At the HSE06 level, tetragonal Nb1 O4 Sr2 (I4/mmm) shows a formation energy of -2.8 eV per atom.
According to r²SCAN, trigonal Al2 N3 Sc1 (P3m1) (pressurized to 12 GPa) has a lattice constant a of 3.129 Å, a lattice constant c of 7.832 Å, a density of 3.525 g/cm³, a mean distance to the nearest neighbour of 1.887 Å, a shortest distance from N to its first shell of neighbours of 1.851 Å and a longest distance from N to its first shell of neighbours of 2.102 Å.
According to HSE06, monoclinic Ag3 Al1 In2 Te6 (C2) has a computed band gap of 0.9 eV.
According to GGA-PBEsol, cubic Pd1 Si1 Te1 (F-43m) has a phonon-limited resistivity at 300 K of 45 μΩ cm.
According to r2SCAN+D3(BJ), monoclinic ordered Al2S2Te0.5Se0.5 (Cm) has a volume of 23 Å³ per atom.
At the PET-MAD-S 1.6 (machine-learned potential) level, rhombohedral ordered Hg0.25Cd0.75S0.5Se0.5 (R3m) shows a lowest optical phonon at the zone centre (negative if imaginary) of -65.87 cm⁻¹.
According to rVV10, NiRe2O8 (P-3m1) (+3% biaxial strain in the (0001) plane) has a largest spin moment on one atom of 1.639 μB, an energy relative to the unstrained cell of 7.329 meV/atom and a mean in-plane stress, positive in tension of 2.487 GPa.
According to TASK, Cd5MgS4TeSe (Pm) has a hole mass (harmonic mean over directions) of 0.538 m_e.
According to HSE06, trigonal Cs1 F6 K1 Pb1 (P3m1) ((0001) biaxial strain, ε∥ = -3%, ε⊥ = 0) has a computed band gap of 5.6 eV.
At the TM level, cubic Ba6 In2 N1 O1 (Fm-3m) shows a density of states within about 0.4 eV of the Fermi level of 0.863 states/eV per atom.
According to GGA-PBEsol, orthorhombic Mo1 O8 V2 (Cmm2) (biaxially strained by -1% in the (001) plane) has a volume of 13 Å³ per atom. As measured, unstrained Mo1 O8 V2 (Cmm2) has a volume of 13.18 Å³/atom (diffraction).
According to r²SCAN, orthorhombic ordered In0.2Al0.8N (Imm2) ((001) biaxial strain, ε∥ = -3%, ε⊥ = 0) has an energy relative to the unstrained cell of 30.39 meV/atom and a mean in-plane stress, positive in tension of -14.85 GPa.
According to vdW-DF-C09, Hf2SnTe3H6 (Cm) has a volume of 15 Å³ per atom.
At the r²SCAN level, monoclinic In3 S2 Se2 (C2/m) shows a formation energy of -0.7 eV per atom.
According to HSE06, orthorhombic Ca1 Mg3 O4 (Pmmm) has a volume of 11 Å³ per atom.
At the GGA-PBEsol level, trigonal Li1 Mg1 Na1 S2 (P3m1) shows an elastic constant C33 of 53.03 GPa, an elastic constant C44 of 20.48 GPa, a Poisson's ratio (Hill average) of 0.260, a longitudinal speed of sound in a polycrystal of 5.745 km/s, a transverse speed of sound in a polycrystal of 3.270 km/s and an elastic Debye temperature of 403.7 K.